Relaxed structures from a DFT study of Bi on Al's site in Al2O3 (R-3c)

They can include metastable forms, forms that only their symmetry keeps from distorting, and reference structures, such as a clean host or a free molecule. Many lattices were held, and may come from another functional.

A supercell with the defect (31 Al, 1 Bi and 48 O atoms, charge +2), relaxed in r2SCAN:
80
Lattice="-4.7539 -8.2341 0 -9.5079 0 0 -4.7539 -2.7447 -8.6536" pbc="T T T"
Al -9.541 -8.15 -8.469
Al -7.188 -4.189 -8.47
Al -11.795 -4.13 -8.469
Al -14.261 -8.234 -8.42
O -13.377 -9.602 -7.567
O -8.498 -9.42 -7.605
O -11.154 -8.378 -7.556
O -15.889 -8.319 -7.566
O -13.521 -6.781 -7.568
O -8.776 -6.73 -7.587
O -10.95 -5.502 -7.587
O -6.183 -5.471 -7.558
O -13.414 -4.396 -7.602
O -8.797 -4.234 -7.586
O -11.187 -2.618 -7.558
O -6.61 -2.65 -7.605
Bi -4.755 -2.744 -6.823
Al -11.859 -6.858 -6.732
Al -7.147 -6.841 -6.731
Al -9.518 -2.77 -6.732
Al -9.508 -5.49 -6.251
Al -16.52 -9.523 -6.223
Al -12.018 -9.546 -6.223
Al -14.248 -5.634 -6.224
O -14.948 -9.716 -5.387
O -12.638 -8.089 -5.387
O -7.865 -8.121 -5.405
O -15.201 -6.9 -5.387
O -10.429 -6.862 -5.414
O -12.607 -5.599 -5.404
O -7.858 -5.603 -5.414
O -10.237 -4.006 -5.415
O -8.051 -2.751 -5.404
O -10.323 -9.696 -5.344
O -5.459 -4.095 -5.347
O -12.742 -2.681 -5.346
Al -14.262 -8.234 -4.522
Al -9.501 -8.191 -4.544
Al -11.852 -4.145 -4.545
Al -7.171 -4.133 -4.545
Al -11.888 -6.861 -4.077
Al -7.13 -6.864 -4.077
Al -9.506 -2.743 -4.077
Al -4.754 -2.744 -3.955
O -10.969 -8.232 -3.238
O -6.207 -8.233 -3.229
O -13.534 -6.975 -3.228
O -8.779 -6.968 -3.247
O -11.154 -5.379 -3.247
O -6.403 -5.383 -3.238
O -8.591 -4.119 -3.247
O -3.821 -4.12 -3.242
O -11.151 -2.852 -3.237
O -6.411 -2.864 -3.241
O -8.782 -1.258 -3.229
O -4.029 -1.248 -3.241
Al -9.508 -5.49 -2.414
Al -4.748 -5.497 -2.417
Al -7.141 -1.374 -2.417
Al -2.373 -1.363 -2.417
Al -14.262 -8.234 -1.916
Al -9.508 -8.229 -1.928
Al -11.88 -4.121 -1.928
Al -7.136 -4.119 -1.928
O -7.867 -8.354 -1.1
O -10.224 -6.75 -1.088
O -12.807 -5.479 -1.1
O -8.059 -5.479 -1.088
O -10.241 -4.242 -1.087
O -5.486 -4.222 -1.096
O -7.85 -2.638 -1.101
O -3.11 -2.642 -1.096
O -5.666 -1.373 -1.096
O -12.624 -8.341 -1.038
O -5.481 -6.765 -1.038
O -10.418 -1.365 -1.038
Al -11.848 -6.833 -0.286
Al -7.175 -6.845 -0.287
Al -9.5 -2.791 -0.285
Al -4.754 -2.745 -0.245

A supercell with the defect (63 Al, 1 Bi and 96 O atoms, charge +2), relaxed in r2SCAN:
160
Lattice="9.5079 -5.4894 -4.3268 0 10.9788 -4.3268 9.5079 5.4894 4.3268" pbc="T T T"
Bi 9.508 5.489 -6.82
Al 9.52 2.6 -6.23
Al 6.999 6.923 -6.23
Al 12.004 6.945 -6.23
O 8.57 1.337 -5.398
O 6.404 2.632 -5.41
O 11.16 2.636 -5.407
O 6.211 5.485 -5.407
O 4.031 6.748 -5.411
O 13.572 6.754 -5.398
O 11.153 8.346 -5.407
O 6.38 8.377 -5.398
O 8.802 4.141 -5.344
O 11.028 5.552 -5.344
O 8.693 6.775 -5.344
Al 9.516 0.007 -4.554
Al 4.756 8.223 -4.554
Al 14.251 8.237 -4.554
Al 7.086 4.1 -4.53
Al 11.922 4.087 -4.53
Al 9.515 8.281 -4.53
Al 9.469 -2.656 -4.148
Al 7.123 1.362 -4.079
Al 11.888 1.365 -4.085
Al 4.746 5.49 -4.085
Al 14.275 5.488 -4.079
Al 16.581 9.529 -4.148
Al 2.473 9.595 -4.148
Al 7.126 9.618 -4.079
Al 11.889 9.612 -4.085
Al 9.508 5.489 -3.938
O 10.516 -3.929 -3.28
O 10.233 -1.245 -3.253
O 3.313 8.228 -3.253
O 0.847 9.325 -3.28
O 14.977 9.485 -3.253
O 17.16 11.072 -3.28
O 7.858 -2.885 -3.23
O 5.485 -1.26 -3.248
O 8.053 -0.004 -3.243
O 12.807 0.004 -3.25
O 5.48 1.262 -3.248
O 10.235 1.268 -3.248
O 3.107 2.856 -3.247
O 7.857 2.854 -3.243
O 12.612 2.852 -3.243
O 5.671 4.12 -3.243
O 10.438 4.111 -3.23
O 15.183 4.115 -3.248
O 3.108 5.375 -3.25
O 7.849 5.372 -3.229
O 12.616 5.378 -3.243
O 5.488 6.97 -3.248
O 10.236 6.984 -3.23
O 14.992 6.976 -3.243
O 8.051 8.237 -3.243
O 12.8 8.23 -3.248
O 17.585 8.248 -3.23
O 5.478 9.496 -3.243
O 10.24 9.497 -3.243
O 3.08 11.105 -3.23
O 7.861 11.091 -3.248
O 12.609 11.089 -3.25
Al 7.131 -1.355 -2.401
Al 11.882 -1.344 -2.408
Al 4.753 2.747 -2.409
Al 9.505 2.734 -2.389
Al 14.26 2.742 -2.409
Al 2.403 6.85 -2.408
Al 7.123 6.869 -2.389
Al 11.895 6.864 -2.389
Al 16.623 6.853 -2.401
Al 4.769 10.969 -2.401
Al 9.511 10.978 -2.409
Al 14.239 10.962 -2.408
Al 4.767 0.002 -1.937
Al 9.504 0.006 -1.917
Al 14.251 0.001 -1.934
Al 2.383 4.126 -1.934
Al 7.128 4.116 -1.9
Al 11.887 4.116 -1.9
Al 16.63 4.127 -1.937
Al 4.761 8.234 -1.917
Al 9.508 8.237 -1.9
Al 14.258 8.227 -1.917
Al 7.126 12.339 -1.937
Al 11.889 12.341 -1.934
O 3.846 -1.371 -1.09
O 8.585 -1.373 -1.083
O 13.336 -1.375 -1.084
O 6.406 -0.106 -1.084
O 11.154 -0.112 -1.086
O 15.899 -0.121 -1.101
O 4.043 1.484 -1.089
O 8.779 1.485 -1.081
O 13.532 1.485 -1.086
O 6.214 2.745 -1.08
O 10.961 2.745 -1.077
O 1.454 2.759 -1.101
O 15.709 2.759 -1.089
O 4.028 4.006 -1.086
O 8.781 4.007 -1.078
O 13.531 4.009 -1.08
O 18.28 4.016 -1.09
O 1.648 5.606 -1.084
O 6.404 5.602 -1.077
O 11.154 5.601 -1.078
O 15.904 5.601 -1.084
O 3.834 6.864 -1.086
O 8.588 6.86 -1.078
O 13.339 6.86 -1.081
O 6.405 8.122 -1.081
O 11.157 8.12 -1.077
O 4.026 9.72 -1.083
O 8.778 9.714 -1.08
O 13.535 9.715 -1.086
O 6.213 10.973 -1.084
O 10.963 10.977 -1.086
O 8.771 12.225 -1.089
O 6.397 13.823 -1.09
O 11.17 13.829 -1.101
O 1.635 -0.103 -1.039
O 18.286 1.468 -1.039
O 8.601 15.103 -1.039
Al 2.421 1.407 -0.291
Al 16.586 1.393 -0.291
Al 9.516 13.668 -0.291
Al 7.134 1.372 -0.244
Al 11.882 1.372 -0.247
Al 4.755 5.492 -0.247
Al 9.508 5.489 -0.238
Al 14.261 5.492 -0.244
Al 7.129 9.604 -0.244
Al 11.886 9.604 -0.247
Al 9.509 2.742 0.245
Al 4.779 2.756 0.232
Al 14.239 2.761 0.232
Al 7.128 6.862 0.245
Al 11.886 6.864 0.245
Al 9.505 10.951 0.232
O 5.674 1.369 1.079
O 10.427 1.37 1.08
O 15.149 1.386 1.083
O 7.861 2.637 1.089
O 12.608 2.632 1.074
O 3.133 2.655 1.083
O 5.483 4.233 1.074
O 10.231 4.23 1.092
O 8.055 5.492 1.092
O 12.801 5.489 1.089
O 10.236 6.746 1.092
O 5.481 6.752 1.08
O 7.861 8.341 1.089
O 10.432 9.603 1.074
O 7.856 10.87 1.079
O 10.241 12.427 1.083
Al 7.123 4.122 1.896
Al 11.884 4.108 1.896
Al 9.516 8.238 1.896
Al 9.508 5.489 2.392

A supercell with the defect (31 Al, 1 Bi and 48 O atoms, charge +2), relaxed in HSE06:
80
Lattice="-4.7509 -8.2288 0 -9.5018 0 0 -4.7509 -2.7429 -8.6486" pbc="T T T"
Al -9.536 -8.146 -8.464
Al -7.181 -4.186 -8.465
Al -11.789 -4.126 -8.464
Al -14.253 -8.229 -8.413
O -13.364 -9.597 -7.564
O -8.505 -9.429 -7.6
O -11.148 -8.372 -7.553
O -15.883 -8.315 -7.563
O -13.513 -6.773 -7.564
O -8.772 -6.727 -7.582
O -10.944 -5.496 -7.582
O -6.179 -5.469 -7.554
O -13.414 -4.376 -7.598
O -8.79 -4.231 -7.582
O -6.587 -2.65 -7.601
O -11.179 -2.615 -7.554
Bi -4.752 -2.743 -6.807
Al -11.851 -6.852 -6.73
Al -7.144 -6.838 -6.73
Al -9.511 -2.769 -6.73
Al -16.509 -9.517 -6.22
Al -12.011 -9.538 -6.219
Al -14.241 -5.632 -6.22
Al -9.502 -5.486 -6.246
O -14.938 -9.71 -5.385
O -12.63 -8.083 -5.385
O -7.861 -8.118 -5.403
O -15.192 -6.897 -5.385
O -10.424 -6.858 -5.411
O -12.601 -5.594 -5.402
O -7.853 -5.6 -5.412
O -10.23 -4.003 -5.412
O -8.045 -2.75 -5.402
O -10.314 -9.692 -5.346
O -5.455 -4.089 -5.349
O -12.738 -2.68 -5.348
Al -14.253 -8.229 -4.52
Al -9.496 -8.186 -4.543
Al -11.845 -4.142 -4.543
Al -7.166 -4.131 -4.543
Al -11.88 -6.856 -4.074
Al -7.126 -6.86 -4.074
Al -9.5 -2.742 -4.074
Al -4.751 -2.742 -3.945
O -10.962 -8.226 -3.237
O -6.204 -8.228 -3.228
O -13.526 -6.97 -3.227
O -8.774 -6.964 -3.245
O -11.147 -5.376 -3.246
O -6.4 -5.378 -3.237
O -8.586 -4.116 -3.246
O -3.82 -4.118 -3.239
O -11.145 -2.852 -3.237
O -6.408 -2.861 -3.239
O -8.777 -1.257 -3.228
O -4.026 -1.246 -3.239
Al -9.502 -5.486 -2.414
Al -4.746 -5.495 -2.417
Al -7.137 -1.371 -2.417
Al -2.37 -1.363 -2.417
Al -14.253 -8.229 -1.914
Al -9.501 -8.223 -1.925
Al -11.873 -4.119 -1.925
Al -7.133 -4.116 -1.925
O -7.861 -8.349 -1.098
O -10.217 -6.746 -1.087
O -12.801 -5.477 -1.098
O -8.055 -5.476 -1.087
O -10.235 -4.24 -1.087
O -5.483 -4.219 -1.095
O -7.846 -2.635 -1.098
O -3.109 -2.64 -1.096
O -5.663 -1.372 -1.095
O -12.615 -8.335 -1.041
O -5.48 -6.759 -1.041
O -10.412 -1.366 -1.04
Al -11.842 -6.83 -0.287
Al -7.17 -6.841 -0.288
Al -9.495 -2.789 -0.287
Al -4.752 -2.743 -0.246

A supercell with the defect (31 Al, 1 Bi and 48 O atoms, charge +2), relaxed in PBEsol:
80
Lattice="-4.7727 -8.2666 0 -9.5455 0 0 -4.7727 -2.7555 -8.6721" pbc="T T T"
Al -9.58 -8.181 -8.484
Al -7.216 -4.207 -8.485
Al -11.841 -4.145 -8.484
Al -14.318 -8.266 -8.437
O -13.429 -9.641 -7.585
O -8.525 -9.449 -7.617
O -15.954 -8.353 -7.583
O -11.199 -8.414 -7.573
O -13.575 -6.806 -7.585
O -8.812 -6.754 -7.604
O -10.992 -5.524 -7.604
O -6.205 -5.492 -7.574
O -13.464 -4.423 -7.614
O -8.834 -4.252 -7.603
O -6.648 -2.657 -7.617
O -11.233 -2.626 -7.574
Bi -4.775 -2.754 -6.846
Al -11.906 -6.886 -6.75
Al -7.175 -6.868 -6.749
Al -9.557 -2.781 -6.75
Al -9.546 -5.511 -6.262
Al -16.588 -9.561 -6.233
Al -12.065 -9.585 -6.233
Al -14.304 -5.655 -6.233
O -15.005 -9.757 -5.399
O -10.365 -9.738 -5.352
O -7.895 -8.15 -5.416
O -12.688 -8.118 -5.4
O -15.264 -6.929 -5.4
O -10.473 -6.89 -5.426
O -12.655 -5.625 -5.415
O -7.888 -5.626 -5.426
O -5.477 -4.111 -5.355
O -10.277 -4.02 -5.427
O -8.087 -2.763 -5.415
O -12.796 -2.688 -5.354
Al -9.538 -8.225 -4.558
Al -11.9 -4.161 -4.559
Al -7.199 -4.148 -4.559
Al -14.319 -8.267 -4.535
Al -11.935 -6.887 -4.083
Al -7.16 -6.891 -4.083
Al -9.543 -2.755 -4.083
Al -4.773 -2.755 -3.966
O -8.815 -6.997 -3.253
O -11.199 -5.399 -3.254
O -8.624 -4.135 -3.254
O -3.834 -4.137 -3.25
O -11.012 -8.264 -3.246
O -6.23 -8.265 -3.236
O -13.588 -7.005 -3.235
O -6.429 -5.402 -3.246
O -11.197 -2.865 -3.245
O -6.439 -2.877 -3.249
O -8.819 -1.261 -3.236
O -4.046 -1.25 -3.249
Al -9.546 -5.511 -2.424
Al -4.767 -5.519 -2.426
Al -7.17 -1.38 -2.426
Al -2.383 -1.369 -2.426
Al -14.319 -8.267 -1.917
Al -9.545 -8.261 -1.93
Al -11.928 -4.138 -1.93
Al -7.165 -4.135 -1.931
O -7.897 -8.39 -1.102
O -10.262 -6.776 -1.091
O -12.861 -5.501 -1.102
O -8.094 -5.5 -1.091
O -10.281 -4.261 -1.09
O -5.507 -4.24 -1.101
O -3.123 -2.652 -1.101
O -7.88 -2.646 -1.103
O -5.69 -1.379 -1.1
O -12.674 -8.376 -1.039
O -5.502 -6.791 -1.038
O -10.461 -1.369 -1.038
Al -11.895 -6.861 -0.291
Al -7.204 -6.872 -0.291
Al -9.538 -2.803 -0.289
Al -4.773 -2.756 -0.251
